First-principles data

compound; symmetry; system; method; remark; result; experimental value
MgSnN2; R3m; -; r2SCAN meta-GGA; -; "Voigt–Reuss–Hill shear modulus 62.40 GPa; aggregate Young's modulus Y (VRH) 161.2 GPa; c11 245.9 GPa; c12 88.98 GPa; c13 60.92 GPa; c33 246.3 GPa"; -
Ge2Si3C3Sn2; R3m, no. 160; -; DFT-LDA; -; computed band gap 0.00 eV; -
TiHfSe2Te2; P3m1, no. 156; -; rVV10; -; ΔE_f -0.93 eV per atom; -
FeRbB3O6; P-1, no. 2; -; PBE+U; -; ΔE_f -2.58 eV per atom; -
WP (tungsten phosphide); Fm-3m, no. 225; -; r2SCAN meta-GGA; -; V/N 15.1 Å³ per atom; WP (Pnma): volume = 14.39 Å³/atom (diffraction)
In2GaN3; P-3m1; +1.5% biaxial strain in the (10-10) plane; PET-OMAD-S (machine-learned potential); -; V/N 11.8 Å³ per atom; -
MoSnMn2O7; Cm, no. 8; -; MACE-MPA-0 (machine-learned potential); "doubtful: it relaxed to a cell whose proportions differ from the given one's by over 8%; without LO-TO splitting"; highest phonon wavenumber at q = 0 (without LO–TO splitting) 872 cm-1; -
Sn2NiCo; Pmma, no. 51; -; r2SCAN meta-GGA; -; magnetic moment per atom 0.27 Bohr magnetons per atom; -